Formula & Space group & Case & Method & Remark & Computed lowest direct bandgap [eV] & experimental value \\
\hline
trigonal ordered Cd$_{0.5}$Zn$_{0.5}$Se & P3m1 & (11$\bar{2}$0)-oriented surface, 4.1 Å film & HSE06@PBE & - & 3.304 & bulk Cd0.5Zn0.5Se (alloy, F-43m): band gap = 2.1 eV (experimental value quoted from Adachi's 2009 compilation) \\
rock-salt scandium nitride & - & (001)-oriented surface, 6.8 Å film & DFT-PBEsol & doubtful: the gap is so narrow that the bands may be crossed or inverted & 0.044 & bulk ScN (rock-salt, Fm-3m): smallest direct gap = 2.1 eV \\
alpha-quartz silica & - & (0001)-oriented surface, 5.4 Å film & r2SCAN0+D4 & - & 6.547 & bulk SiO2 (P42/mnm): optical gap = 8.75 eV (single crystal, 290 K, optical absorption threshold) \\
orthorhombic ordered Ga$_{0.6}$Al$_{0.4}$P$_{0.4}$As$_{0.6}$ & Imm2 & (100)-oriented surface, 8.0 Å film & HSE06@PBE & - & 1.875 & - \\